DFT results

KNaBi<sub>2</sub>Hf<sub>4</sub>O<sub>12</sub> (Pmm2, orthorhombic), (100) biaxial strain, ε = +0.5% | SevenNet-l3i5 (machine-learned potential) | V/N 14.4 Å^3/atom
ZrMoC<sub>2</sub> (R-3m, rhombohedral), under uniaxial strain of -2.4% in the [0001] direction | DFT (LDA) | V/N 11.0 Å^3/atom
Zn5S4Te (R3m) | DFT-PBE | V/N 22.5 Å^3/atom
TiPtSe<sub>4</sub> (P2/m, monoclinic) | r2SCAN+D3(BJ) | V/N 21.9 Å^3/atom
cubic SrRuO3 (Pm-3m) | DFT-PBE | V/N 12.5 Å^3/atom; vs experimental value: SrRuO3 (Pnma): volume = 12.08 Å³/atom (diffraction)
AgBiCrMoO8 (I-4) | DFT-PBE | V/N 13.5 Å^3/atom
Na<sub>4</sub>SSe (P4/mmm, tetragonal) | DFT-PBEsol | V/N 24.3 Å^3/atom
Li2CdPb (Fm-3m) | revPBE | V/N 20.9 Å^3/atom; vs experimental value: volume = 18.71 Å³/atom (diffraction)
CsNO (Amm2, orthorhombic) | MACE-MPA-0 (machine-learned potential) (remark: doubtful: it relaxed to a cell whose proportions differ from the given one's by over 8%) | V/N 25.0 Å^3/atom
W3Mo (Cmmm) | EAM (force field) | V/N 15.8 Å^3/atom
rock-salt AgCl (Fm-3m) | DFT-PBEsol | V/N 20.2 Å^3/atom; vs experimental value: volume = 21.33 Å³/atom (diffraction)
BiSb<sub>3</sub>Se<sub>4</sub>Te<sub>2</sub> (Pm, monoclinic), (001) biaxial strain, ε = -1.5% | PBE+D3 | V/N 29.8 Å^3/atom
CrRuPt2Cd2 (R3m) | PET-OMat-S (machine-learned potential) | V/N 19.7 Å^3/atom
RuAl<sub>2</sub>B<sub>6</sub> (R-3m, rhombohedral) | DFT-PBE | V/N 8.6 Å^3/atom
Pt<sub>2</sub>Ru<sub>3</sub> (I4/mmm, tetragonal), (001) biaxial strain, ε = +1.6% | SevenNet-l3i5 (machine-learned potential) | V/N 14.9 Å^3/atom
rhombohedral BaTiO<sub>3</sub>, under uniaxial strain of -1.6% in the [0001] direction | DFT-PBEsol | V/N 12.7 Å^3/atom; vs experimental value: unstrained BaTiO3 (R3m): volume = 12.84 Å³/atom (diffraction)